Simulation summary

## MgIn<sub>2</sub>N<sub>2</sub> [R-3m, #166]
r²SCAN results
r2SCAN-BTE κ<sub>l</sub> ∥ a at 300 K: 9.87 W/(m·K)
component of the lattice thermal conductivity tensor along b at 300 K (DFT-r2SCAN, BTE): 9.87 W/(m·K)
κ<sub>ph</sub> ∥ c (300 K, BTE, r2SCAN): 9.24 W/(m·K)
phonon mean free path at 50% cumulative lattice thermal conductivity at 300 K (BTE, r2SCAN): 34.7 nm
Tr(κ<sub>L</sub>)/3 of the isotopically pure material at 300 K (BTE, r2SCAN functional): 9.68 W/(m·K)
proportion of heat-carrying phonon scattering due to four-phonon interactions in an r2SCAN BTE calculation at 300 K: 7.0 %

## CuGa<sub>2</sub>AsS<sub>2</sub> [I-4m2, #119]
derived from AMSET without the carriers' screening of phonons (r2SCAN's bands fitted to HSE06's, with spin-orbit coupling), and from the phonons' Boltzmann equation (r2SCAN) results
n-type zT_max at 600 K with κ<sub>lat</sub> extrapolated from 300 K: 0.099

## Ca3Ga3TaSi2O14 [P321]
Boltzmann equation in r2SCAN results
average phonon linewidth-to-frequency ratio at 300 K from the Boltzmann transport equation with r2SCAN: 13.44 %

## Sc<sub>2</sub>Ni<sub>2</sub>Zn [Immm, #71]
isotropic Eliashberg theory in r2SCAN results
r2SCAN-based isotropic Migdal–Eliashberg critical temperature corrected for spin-orbit interaction where applicable: 0.0 K

## NaSb [P21/c]
HSEsol results
enthalpy of formation: -0.4 eV atom⁻¹
observed: formation enthalpy -62.75 kJ/mol, or -0.3252 eV/atom (298.15 K, National Bureau of Standards selected value)

## Pd<sub>4</sub>Cu<sub>5</sub>Sb(201) surface [P-1, #2]
r²SCAN results
E<sub>surf</sub>: 1.3 J/m²

## InTeCl [P2<sub>1</sub>/c, #14]
r2SCAN+rVV10 results
enthalpy of formation: -0.9 eV atom⁻¹

## MnFeSi2 [P21], (001) surface
r²SCAN results
E<sub>surf</sub>: 1.9 J/m²

## Sr2GeO4 [P-3m1], (02-21) surface
r²SCAN results
E<sub>surf</sub>: 0.8 J/m²

## Y2Mn5Co12 [R-3m], wavelength: 633, thickness: 10
r2SCAN, from the optical spectrum results
intraband plasma frequency: 2.95 eV

## CuAu-type CuGaS<sub>2</sub>
phonons at Γ and the response to a field (r2SCAN) results
static dielectric constant used in AMSET: 9.9
effective polar optical phonon energy ħω_po: 38 meV

## chalcopyrite CdSiAs<sub>2</sub>
r²SCAN results
attenuation length at a wavelength of 30.4 nm from time-dependent DFT: 36.9 nm
attenuation length at a wavelength of 58.4 nm from time-dependent DFT: 28.5 nm
R(30.4 nm) from TDDFT: 0.15 %
R(58.4 nm) from TDDFT: 3.4 %

## Ta2PtBe2 [P4/mbm], (211) surface
r²SCAN results
E<sub>surf</sub>: 3.0 J/m²

## ZnO [P6<sub>3</sub>mc, #186]
HISS results
calculated HISS band gap: 3.35 eV
calculated HISS minimum direct gap minus fundamental gap: 0.00 eV
observed: ZnO (wurtzite, P63mc): band gap 3.37 eV

## Bi<sub>2</sub>GeTe<sub>4</sub> [R3m, #160]
r2SCAN+rVV10 results
bulk modulus B: 31 GPa

## PaCl<sub>5</sub> [C2/c, #15]
BSE on r2SCAN results
Cl K-edge XLD: 0.17 Mb
BSE depth of the lowest-energy Cl K-edge XAS peak below the CBM: 1.5 eV

## KHg<sub>2</sub>Cl<sub>5</sub> [P2<sub>1</sub>/m, #11]
r²SCAN results
high-frequency dielectric constant ε<sub>∞</sub> (r2SCAN): 3.40

## Hf<sub>2</sub>Ga [I4/mcm, #140]
r²SCAN results
total magnetic moment per atom: 0.0 μ_B/atom

## Ni<sub>3</sub>B [Pnma, #62]
r²SCAN results
atomic volume: 9 Å3/atom
observed: volume 9.48 Å³/atom (293 K, diffraction)

## corundum-type Mg4Ta2O9 [P-3c1], element: Mg
r2SCAN, harmonic results
r2SCAN-calculated lowest optical vibrational frequency at Γ (minus sign for imaginary modes): 77 cm^-1
r2SCAN frequency of the highest-lying Γ phonon before the LO-TO correction: 818 cm^-1
lowest cell-doubling phonon frequency (r2SCAN, negative if imaginary): 41 cm^-1
r2SCAN most negative phonon frequency (0 if no imaginary modes): 0 cm^-1
maximum phonon energy ħω_max (r²SCAN): 818 cm^-1
⟨ω<sub>ph</sub>⟩ (r2SCAN): 391 cm^-1
observed: highest zone-centre phonon 823 cm⁻¹ (powder, 84 K, Raman scattering)

## MnInAlS<sub>4</sub> [I-4, #82]
r²SCAN results
largest site-resolved magnetic moment: 4.22 Bohr magnetons
J<sub>s</sub>: 0.00 T
energetic preference for ferromagnetism over the lowest-lying alternative ordering: -5 meV per magnetic atom

## InSbTe<sub>3</sub> [R3m, #160], carriers: holes
HSE results
minimum effective mass of holes over all directions (HSE06 w/o SOC): 0.38 m_e
maximum directional hole effective mass (HSE06, without spin–orbit coupling): 0.41 m_e
assured m*<sub>DOS</sub>,h (HSE06, no SOC): 1.27 m_e
valence-band N<sub>v</sub>*K* (HSE06 hybrid functional, w/o SOC): 5.9
assured hole Fermi surface complexity factor (HSE06, without SOC): 5.9
smallest same-k energy spacing of the two uppermost valence bands near the band edge in HSE06 without spin-orbit interaction: 0.66 eV

## MgCdSn<sub>2</sub>As<sub>4</sub> [I-4, #82]
strained cells' levels (r2SCAN, without spin-orbit coupling) results
CBM deformation potential E<sub>def</sub>: 5.0 eV

## Sr<sub>4</sub>MnTi<sub>3</sub>O<sub>12</sub> [R-3m, #166]
r2SCAN+U results
bulk modulus B: 187 GPa